Calculated properties

Within SevenNet-l3i5 (machine-learned potential), MgPt2Zn3 (space group Cmmm) is found to have a volume of 16.6 Å³/atom.
When NbPt2 (Immm) is measured, the volume is 15.60 Å³/atom (diffraction). Within r²SCAN, NbPt2 (space group Immm) is found to have a volume of 15.8 Å³/atom.
monoclinic Ca2N2F (space group C2/c, No. 15) was studied in r²SCAN, where its volume equals 14.8 Å³/atom.
cubic Rb2CaMgF6 (space group Fm-3m, No. 225) was studied in GGA-PBEsol, where its volume equals 15.2 Å³/atom.
trigonal Y3CuZn2 (space group P-3m1, No. 164) was studied in SOGGA, where its volume equals 21.1 Å³/atom.
rhombohedral CaMnF6 (space group R-3, No. 148) (+1% biaxial strain in the (0001) plane) was studied in HSE, where its volume equals 15.9 Å³/atom.
cubic ErInCu4 (space group F-43m, No. 216) was studied in r²SCAN, where its volume equals 15.2 Å³/atom.
trigonal VTiSiC3 (space group P3m1, No. 156) (at 6 GPa) was studied in HISS, where its volume equals 11.0 Å³/atom.